Computed values

DFT-PBEsol gives MgAg2SnS4 in P-42m a softest optical mode frequency at q = 0 (negative if unstable) of 18.43 cm^-1.
AFQMC predicts that RbBrF in I4/mmm, no. 139 has an energy of cohesion of 2.985 eV per atom.
mTASK predicts that ZrTe2 in R-3m has a DOS near E_F (about ±0.2 eV) of 0.106 states/eV per atom.
HSEsol predicts that Ba2SnOS3 in Immm has a calculated lowest direct band-gap energy E_dir of 1.536 eV.
SG4 gives Sr2Ir4CuSb3 in P-4m2 a DOS near E_F (about ±0.2 eV) of 0.512 states/eV per atom.
PET-OMat-S (machine-learned potential) gives AuInS₂ in Pna2₁, no. 33 a cell volume per atom of 26.4 Å³ per atom.
DFT-PBEsol predicts that Zn₃PrBi₂ in P3̄m1, no. 164 has a DOS near E_F (about ±0.2 eV) of 1.535 states/eV per atom, a spin polarization near the Fermi level of 79.49 % and a maximum site-projected spin moment of 2.099 Bohr magnetons.
AK13 predicts that Hf₂FePtSb₂ in I4̄2d, no. 122 (remark: doubtful) has a harmonic mean of the directional hole effective masses of 1.233 mₑ.
MACE-MPA-0 (machine-learned potential) predicts that Be2Ge2PSbAs2 in Pm (P1 order with 50% unlike pairs) has a cell volume per atom of 20.8 Å³ per atom.
DFT (r2SCAN) predicts that germanium dioxide in P2₁, no. 4 has a cell volume per atom of 16.3 Å³ per atom. When GeO2 (P42/mnm) is measured, the volume is 9.20 Å³/atom (diffraction).
rVV10 predicts that C₄H₅N₃O₂ in P1, no. 1 (+1% axial strain in the [010] direction) has a cell volume per atom of 9.3 Å³ per atom. Experimentally, unstrained C4H5N3O2 (P1) has a volume of 9.69 Å³/atom (105 K, diffraction).
PET-OMAD-S (machine-learned potential) gives Au₂AlGaSe₄ in I4̄, no. 82 a ΔE_f of -0.35 eV per atom.
DFT-PBEsol gives TaPd in P4/nmm, no. 129 (ε = +2% along [100], all other strain components zero) a DOS near E_F (about ±0.2 eV) of 0.566 states/eV per atom, an average band velocity magnitude at E_F of 4.362 10⁵ m/s, a total energy per atom referenced to zero strain of 5.598 meV/atom and a tension-positive uniaxial stress of 5.436 GPa.
SG4 gives C₃H₉IGe in P2₁/m, no. 11 (remark: doubtful: it includes the strain energy of another functional's geometry) a ΔE_f of -0.19 eV per atom.
DFT-PBEsol predicts that Au₂CdGeS₄ in Pmn2₁, no. 31 has a calculated lowest direct band-gap energy E_dir of 1.000 eV.
optB88-vdW predicts that Ga₄AsSb₃ in I4̄2m, no. 121 has a ΔE_f of -0.18 eV per atom.
DFT (r2SCAN) gives RbLiGeF₆ in P312, no. 149 an optical transition energy (median) of 16.89 eV.
DFT (r2SCAN) gives In2Al4As3P3 in P3m1 (-0.75% biaxial strain in the (0001) plane) a harmonic mean of the directional hole effective masses of 0.297 mₑ, a total energy per atom referenced to zero strain of 1.397 meV/atom and a mean biaxial stress (tension positive) of -1.273 GPa.
DFT (r2SCAN) gives La₂RhPdB₂N₂ in C222, no. 21 a ρ of 7.829 g/cm3, an average nearest-neighbour interatomic distance of 1.905 angstrom, a cell parameter a of 5.475 angstrom, a cell length b of 16.42 angstrom and a cell length c of 7.597 angstrom.
r2SCAN+D3(BJ) gives C₄₆H₄₄N₆S₂ in P1̄, no. 2 a compression modulus of 12 GPa.
DFT-PBEsol predicts that W₂Fe₆SiGe₃ in I4mm, no. 107 has a DOS near E_F (about ±0.4 eV) of 0.672 states/eV per atom.
DFT (r2SCAN) gives GdSb₂O₄Cl in P4/mmm, no. 123 a harmonic mean of the directional hole effective masses of 0.817 mₑ, a Voigt–Reuss–Hill shear modulus of 44.21 GPa, a VRH Young's modulus of 112.8 GPa, a C11 of 191.7 GPa, a C12 of 101.5 GPa and a C13 of 34.96 GPa.
MACE-MPA-0 (machine-learned potential) gives Cr₆SnPb in Pm3̄, no. 200 a ΔE_f of 0.49 eV per atom.
PBEsol+D4 predicts that Al₃Te₂Se₂ in C2/m, no. 12 has a cell volume per atom of 22.3 Å³ per atom.
SevenNet-0 (machine-learned potential) predicts that FeNi₅ in P6̄2m, no. 189 has a cell volume per atom of 10.9 Å³ per atom.
DFT (r2SCAN) gives ThFe2Si2 in I4/mmm (-3.6% uniaxial strain along [100]) a softest optical mode frequency at q = 0 (negative if unstable) of 132.2 cm^-1.
DFT-PBEsol predicts that gadolinium trihydride in P6₃/mmc, no. 194 (under biaxial strain of -1% in the (0001) plane) has a cell volume per atom of 9.5 Å³ per atom. Experimentally, unstrained GdH3 (P-3c1) has a volume of 10.13 Å³/atom (diffraction).
DD-RSH-CAM predicts that C₂₀H₁₆Cl₄Cu₄N₄ in P1̄, no. 2 has a calculated electronic band gap of 4.69 eV.
DFT (r2SCAN) gives CdZn₂BiSb in P3̄m1, no. 164 (under biaxial strain of -0.5% in the (0001) plane) a cell parameter a of 4.339 angstrom, a cell length c of 15.28 angstrom, a ρ of 7.653 g/cm3, an average nearest-neighbour interatomic distance of 2.807 angstrom, a minimum distance from Cd to its nearest neighbors of 3.086 angstrom and a largest Cd–ligand distance in the first coordination shell of 3.128 angstrom.
r2SCAN+SOC predicts that GaAlAs2 in P3m1 (on the lattice of GaAlP2) has a calculated electronic band gap of 1.46 eV.
SevenNet-0 (machine-learned potential) predicts that Na₂AlH₅ in P4/mmm, no. 123 ((110)-plane biaxial strain: +3.6%, cell clamped out of plane) has a total energy per atom referenced to zero strain of 5.880 meV/atom and a mean biaxial stress (tension positive) of 2.087 GPa.
hybrid DFT (HSE06) predicts that BaAuGa2 in Cmcm has a ΔE_f of -0.55 eV per atom.